Simulation summary

With hybrid DFT (HSE06), we obtain for the (101) surface of NbRh [P4/mmm] (4.6 Å film) a calculated band gap of 0.00 eV. Experimentally, bulk NbRh (L1_0, P4/mmm) has a band gap of 0 eV (a metal, no gap). With r2SCAN+rVV10, we obtain for a FrRbCu2Te2(010) slab [Cm] (thickness t = 8.7 Å) a calculated band gap of 1.82 eV. Calculations on a HfAu5Zn4(110) slab [P4/mmm] (thickness t = 8.8 Å) with hybrid DFT (HSE06) yield a calculated band gap of 0.00 eV. Calculations on a V3C2(010) slab [Cmcm] (thickness t = 18.6 Å) with vdW-DF3-opt1 yield a calculated band gap of 0.00 eV. Calculations on the (010) surface of Al2O3 [P21/c] (18.0 Å film) with WC yield a calculated band gap of 3.12 eV. In experiments on bulk Al2O3 (α, R-3c), the band gap is 8.7 eV (single crystal). Calculations on a (0001)-oriented film of Co3Zn2Ge2 (thickness: approx. 13 Å, indexing: ordered cell, substitution: Ag for outermost Zn) with vdW-DF2 yield a calculated band gap of 0.00 eV. With vdW-DF-C09, we obtain for CaSnO3 [R-3] a calculated band gap of 2.74 eV. As measured, it has a band gap of 4.4 eV (powder, optical absorption). Calculations on a CaHgSn(10-10) slab [P63mc] (thickness t = 4.2 Å) with hybrid DFT (HSE06) yield a calculated band gap of 0.00 eV. With HSE12, we obtain for Rb2Se5 [C2/m] a calculated band gap of 1.98 eV. With DFT (r2SCAN), we obtain for Sn2GeTe3Se [Cm] a calculated band gap of 0.00 eV. With DFT (LDA), we obtain for a VMo2(010) slab [Cmcm] (thickness t = 19.5 Å) a calculated band gap of 0.00 eV. With HISS, we obtain for a BaTlSb(10-10) slab [P63mc] (thickness t = 16.7 Å) a calculated band gap of 0.79 eV. Calculations on the (100) surface of WSi [P4/nmm] (11.0 Å film) with hybrid DFT (HSE06) yield a calculated band gap of 0.00 eV. Calculations on MgRhPdZn [F-43m] with HISS+SOC yield a calculated band gap of 0.00 eV. Calculations on a Ti2Ta2Ru3Cu(11-20) slab [R3m] (thickness t = 4.4 Å) with hybrid DFT (HSE06) yield a calculated band gap of 0.00 eV. Calculations on a (11-20) film of Ga4N3P (about 8 Å thick (on the ordered crystal's own axes)) with HSE12 yield a calculated band gap of 1.55 eV. With DFT (PBEsol), we obtain for a (101) film of Ti3MoCo2 (about 9 Å thick ({310} on the underlying cubic axes)) a calculated band gap of 0.00 eV. Calculations on a Hf4C3(10-11) slab [R-3m] (thickness t = 14.1 Å) with DFT (r2SCAN) yield a calculated band gap of 0.00 eV. With PBEsol+DMFT, we obtain for the (110) surface of MgMnRhPt [F-43m] (6.5 Å film) a calculated band gap of 0.00 eV. With HSEsol, we obtain for Ge6As4SbP [Cm] a calculated band gap of 0.85 eV. Calculations on a V3W3Cr2(010) slab [Immm] (thickness t = 10.7 Å) with DFT (PBEsol) yield a calculated band gap of 0.00 eV. Calculations on the (11-20) surface of Sc2SbTe [P63/mmc] (6.1 Å film) with HSE12s yield a calculated band gap of 0.00 eV. With AM05, we obtain for AlN [Fm-3m] a calculated band gap of 4.65 eV. Experiment gives AlN (wurtzite, P63mc) a band gap of 6.2 eV (298 K). Calculations on the (100) surface of CsRbSb2S4 [C2] (7.9 Å film) with vdW-DF-C09 yield a calculated band gap of 2.05 eV. Calculations on a HfTiMo2N4(010) slab [C2/m] (thickness t = 5.8 Å) with hybrid DFT (HSE06) yield a calculated band gap of 0.00 eV. With hybrid DFT (HSE06), we obtain for HfZr7Fe2Ni2As4 [Cm] a calculated band gap of 0.00 eV. Calculations on Cu2AgInTiSe4 [P-42m] with SCAN yield a calculated band gap of 1.25 eV. Calculations on Co5InAl4 [P4/mmm] with PBEsol+SOC yield a calculated band gap of 0.00 eV. Calculations on an isolated sheet of CaZnAsCl [R-3m] (2L) with optB86b-vdW yield a calculated band gap of 0.85 eV. Calculations on a LiAg3Cl4(100) slab [I-42m] (thickness t = 8.7 Å) with HISS+SOC yield a calculated band gap of 4.05 eV. Calculations on a BaCaPb(100) slab [P4/nmm] (thickness t = 10.5 Å) with DFT (PBEsol) yield a calculated band gap of 0.17 eV. Calculations on a Ti5PtZn2(100) slab [I4/mmm] (thickness t = 3.8 Å) with hybrid DFT (HSE06) yield a calculated band gap of 0.00 eV.